First-principles data

## SrMn₂Sb₂ [P-3m1, no. 164], -2% equibiaxial strain in (0001)
r²SCAN+SOC results
remark: not the ground state
near-Fermi-level density of states (DOS, window half-width ≈ 0.2 eV): 0.740 states/eV per atom
maximum local spin moment: 3.953 μB
maximum on-site orbital magnetic moment (absolute value): 0.025 μB

## YZrC₂ [P4/mmm, no. 123]
HISS results
near-Fermi-level density of states (DOS, window half-width ≈ 0.2 eV): 0.395 states/eV per atom
mean magnitude of the group velocity on the Fermi surface: 7.025 10⁵ m/s

## Sc₂CrMn₂Fe [C2/m, no. 12]
EV93 results
remark: doubtful
near-Fermi-level density of states (DOS, window half-width ≈ 0.2 eV): 0.890 states/eV per atom
DOS spin polarization near EF: -46.78 %
maximum local spin moment: 2.708 μB

## PdSn [P6₃/mmc, no. 194]
SOGGA results
near-Fermi-level density of states (DOS, window half-width ≈ 0.2 eV): 0.441 states/eV per atom
mean magnitude of the group velocity on the Fermi surface: 8.837 10⁵ m/s

## TiZrSnC [P6₃mc, no. 186], in the unit cell of ScZrSnC
TPSS results
near-Fermi-level density of states (DOS, window half-width ≈ 0.2 eV): 0.501 states/eV per atom

## HfCu₂ [P6/mmm, no. 191], +2.25% biaxial strain in (0001), no Poisson relaxation
r²SCAN+SOC results
near-Fermi-level density of states (DOS, window half-width ≈ 0.2 eV): 0.482 states/eV per atom
mean magnitude of the group velocity on the Fermi surface: 4.502 10⁵ m/s
average of the two in-plane principal stresses (tension taken as positive): 7.398 GPa

## SrCd2Al3 [P6/mmm]
LDA results
near-Fermi-level density of states (DOS, window half-width ≈ 0.2 eV): 0.435 states/eV per atom

## ordered Hf₀.₇₅Zr₀.₂₅N [Pmmm, no. 47]
r2SCAN results
near-Fermi-level density of states (DOS, window half-width ≈ 0.2 eV): 0.299 states/eV per atom

## Nb4W2Mo3 [P-3m1]
PBEsol results
near-Fermi-level density of states (DOS, window half-width ≈ 0.2 eV): 0.509 states/eV per atom
Voigt–Reuss–Hill shear modulus: 97.86 GPa
Hill-averaged Young's modulus: 258.9 GPa
C11: 367.4 GPa
C12: 177.3 GPa
C13: 188.1 GPa

## ordered Ga₀.₆In₀.₄Bi [I-4m2, no. 119], +0.8% equibiaxial strain in (100)
r2SCAN results
near-Fermi-level density of states (DOS, window half-width ≈ 0.2 eV): 0.080 states/eV per atom
elastic strain energy: 0.973 meV per atom
average of the two in-plane principal stresses (tension taken as positive): 0.561 GPa

## L12 NbAl₃
LDA results
near-Fermi-level density of states (DOS, window half-width ≈ 0.2 eV): 0.541 states/eV per atom
mean magnitude of the group velocity on the Fermi surface: 5.419 10⁵ m/s

## ScPdAg₄ [F-43m, no. 216]
PBEsol results
near-Fermi-level density of states (DOS, window half-width ≈ 0.2 eV): 0.680 states/eV per atom
Voigt–Reuss–Hill shear modulus: 36.68 GPa
Hill-averaged Young's modulus: 99.86 GPa
C11: 169.9 GPa
C12: 94.72 GPa
C44: 36.09 GPa

## rhombohedral Bi, +1.6% equibiaxial strain in (11-20)
HSE06 results
near-Fermi-level density of states (DOS, window half-width ≈ 0.2 eV): 0.053 states/eV per atom
elastic strain energy: 3.410 meV per atom
average of the two in-plane principal stresses (tension taken as positive): 0.900 GPa

## IrPtCuAl [Pmmm]
optB88-vdW results
near-Fermi-level density of states (DOS, window half-width ≈ 0.2 eV): 0.418 states/eV per atom
mean magnitude of the group velocity on the Fermi surface: 4.146 10⁵ m/s

## ZrTe [P-6m2, no. 187], +2.4% biaxial strain in (10-10), no Poisson relaxation
mBEEF results
near-Fermi-level density of states (DOS, window half-width ≈ 0.2 eV): 0.148 states/eV per atom
elastic strain energy: 19.02 meV per atom
average of the two in-plane principal stresses (tension taken as positive): 5.221 GPa

## BaY2O2 [I4/mmm]
BLYP results
near-Fermi-level density of states (DOS, window half-width ≈ 0.2 eV): 0.614 states/eV per atom
Voigt–Reuss–Hill shear modulus: 18.53 GPa
Hill-averaged Young's modulus: 47.43 GPa
C11: 78.27 GPa
C12: 15.47 GPa
C13: 21.24 GPa

## PdNiAgSn [I-4m2], on the lattice of PdNiCuSn
mBEEF results
near-Fermi-level density of states (DOS, window half-width ≈ 0.2 eV): 0.414 states/eV per atom
mean magnitude of the group velocity on the Fermi surface: 6.949 10⁵ m/s
maximum local spin moment: 0.000 μB

## SnSTe [P3m1]
rVV10+SOC results
near-Fermi-level density of states (DOS, window half-width ≈ 0.2 eV): 0.428 states/eV per atom

## AuCu₄Sn [F-43m, no. 216]
WC results
near-Fermi-level density of states (DOS, window half-width ≈ 0.2 eV): 0.354 states/eV per atom

## anti-NiAs-type NbN, +1.5% strain along [1-100], no Poisson relaxation
r2SCAN results
near-Fermi-level density of states (DOS, window half-width ≈ 0.2 eV): 0.189 states/eV per atom
mean magnitude of the group velocity on the Fermi surface: 4.493 10⁵ m/s
elastic strain energy: 4.526 meV per atom
σ (uniaxial, tension positive): 8.902 GPa

## Y2NiAg [Amm2], on the lattice of Y2PtAg
BLYP results
near-Fermi-level density of states (DOS, window half-width ≈ 0.2 eV): 0.745 states/eV per atom
mean magnitude of the group velocity on the Fermi surface: 3.919 10⁵ m/s

## PbSn₂ZnTe₄ [C2/m, no. 12]
OFR2 results
near-Fermi-level density of states (DOS, window half-width ≈ 0.2 eV): 0.134 states/eV per atom

## CaMgAgY [F-43m, no. 216], +2.4% strain applied along the [110] axis
LDA results
near-Fermi-level density of states (DOS, window half-width ≈ 0.2 eV): 0.778 states/eV per atom
mean magnitude of the group velocity on the Fermi surface: 3.945 10⁵ m/s

## Hf₃Pt₂Au [P4/mmm, no. 123]
LDA results
near-Fermi-level density of states (DOS, window half-width ≈ 0.2 eV): 0.850 states/eV per atom

## LaCaSi₄ [P6/mmm, no. 191]
HSE06 results
near-Fermi-level density of states (DOS, window half-width ≈ 0.2 eV): 0.450 states/eV per atom

## MgZrIrNi [F-43m]
MS2 results
near-Fermi-level density of states (DOS, window half-width ≈ 0.2 eV): 0.619 states/eV per atom
mean magnitude of the group velocity on the Fermi surface: 4.690 10⁵ m/s

## ScRuCo2C [P4/mmm], -1% biaxial strain in the (001) plane
HSE06 results
near-Fermi-level density of states (DOS, window half-width ≈ 0.2 eV): 0.279 states/eV per atom
DOS spin polarization near EF: 31.71 %
maximum local spin moment: 1.652 μB

## ikunolite (Bi₄S₃)
PBEsol results
near-Fermi-level density of states (DOS, window half-width ≈ 0.2 eV): 0.176 states/eV per atom
Voigt–Reuss–Hill shear modulus: 18.34 GPa
Hill-averaged Young's modulus: 48.12 GPa
C11: 80.87 GPa
C12: 39.89 GPa
C13: 31.38 GPa

## Co₂FeAl [Fm-3m, no. 225], -1.2% strain applied along the [001] axis
PBEsol results
near-Fermi-level density of states (DOS, window half-width ≈ 0.2 eV): 0.283 states/eV per atom
mean magnitude of the group velocity on the Fermi surface: 5.961 10⁵ m/s
DOS spin polarization near EF: 53.08 %
maximum local spin moment: 2.725 μB
elastic strain energy: 0.855 meV per atom
σ (uniaxial, tension positive): -2.152 GPa
expt.: CoFe0.5Al0.5 (Pm-3m): ordered moment = 2.68 μB (film, 10 nm, for Fe, 300 K, XMCD sum rules)

## CaScPt₂Zn [I-4m2, no. 119]
HISS results
near-Fermi-level density of states (DOS, window half-width ≈ 0.2 eV): 0.397 states/eV per atom

## CsPtH₂ [Cmcm, no. 63], in the unit cell of FrPtH₂
PBEsol+SOC results
remark: doubtful: the k-mesh, or the interpolation on it, may be too coarse
near-Fermi-level density of states (DOS, window half-width ≈ 0.2 eV): 0.154 states/eV per atom

## Ba₂Zn₄Bi₃P [C222, no. 21], +3% biaxial strain in (001), no Poisson relaxation
optB88-vdW results
remark: doubtful
near-Fermi-level density of states (DOS, window half-width ≈ 0.2 eV): 0.266 states/eV per atom